{"formula": "ThIr", "sg": "Cmcm", "xc": "GGA-PBE", "mass density [g/cm^3]": 14.91, "energy relative to competing phases [meV atom⁻¹]": -157, "atomisation energy per atom [eV per atom]": 7.81, "N(EF) [per eV per atom]": 0.64}
{"formula": "LiBa₂Pt₂ (1 1 -1) surface", "sg": "C2/c", "xc": "r²SCAN", "work function Φ [eV]": 2.43}
{"formula": "NbReO6", "sg": "P4", "xc": "HSE", "calculated direct gap Eg^dir [eV]": 2.11}
{"formula": "YbC₆ (0001) surface", "sg": "P6₃/mmc", "xc": "r²SCAN+rVV10", "E_surf [J/m^2]": 0.66}
{"formula": "BP, doped with 10^18.25 cm⁻³ Be, grown at 1100 °C with anion share 0.5", "xc": "Our DFT code (r²SCAN)", "log₁₀ of the hole density in cm⁻³": 18.04, "acceptor ionisation energy [eV]": 0.0727, "supersaturation (μ − μ_sat) [eV]": -0.360}
{"formula": "Sr8PN3I4", "sg": "R-3m", "xc": "r²SCAN", "enthalpy of formation [eV per atom]": -1.35}
{"formula": "TiAs₂O₇", "sg": "C2", "xc": "r²SCAN", "volume [Å^3/atom]": 12.7, "experiment": "TiAs2O7 (C2/c): volume = 12.46 Å³/atom (298 K, diffraction)"}
{"formula": "ZrNF", "sg": "P-421m", "xc": "HSE06+D3", "net magnetization [μB/atom]": 0.00}
{"formula": "PdS₆Br₂ (1 0 0) surface", "sg": "P2₁/c", "xc": "r²SCAN+rVV10", "VBM depth below vacuum (semi-local functional) [eV]": 6.63, "electron affinity (semilocal DFT) [eV]": 4.82}
{"formula": "Si: silicon with 1 B and 1 P added, and 4 Si removed, structure 3b3748", "xc": "r²SCAN", "energy relative to the starting structure [eV]": -0.32}
{"formula": "Cs3InI4", "sg": "R3m", "xc": "r²SCAN+rVV10", "mass density [g/cm^3]": 4.68, "energy relative to competing phases [meV atom⁻¹]": 25, "atomisation energy per atom [eV per atom]": 2.79}
{"formula": "4H-SiC drift region 20 µm thick with a doping level of 7 × 10¹⁵ cm⁻³", "xc": "VASP (PBE)", "electrical breakdown voltage [V]": 1450, "E_max at breakdown [MV/cm]": 1.87, "E-field for an electron avalanche coefficient of 10⁴ cm⁻¹ [MV/cm]": 1.99}
{"formula": "LiP", "sg": "P2₁/c", "xc": "HSE", "calculated E_gap [eV]": 1.49}
{"formula": "TaC on 2.3 nm HfO2 and 0.5 nm SiO2, oxygen plane with 3 N, contact plane with 3 Ru", "xc": "Tsu-Esaki tunnelling with the PBEsol/HSE06 barrier and PBEsol band mass", "log₁₀ of the gate current density Jg [A/cm²]": -4.87}
{"formula": "KPb₂Cl₅", "sg": "I4/mcm", "xc": "r²SCAN+rVV10", "enthalpy of formation [eV per atom]": -1.68}
{"formula": "RhH", "sg": "Fm-3m", "case": "(111) surface, another cut", "xc": "r²SCAN", "work function Φ [eV]": 5.27}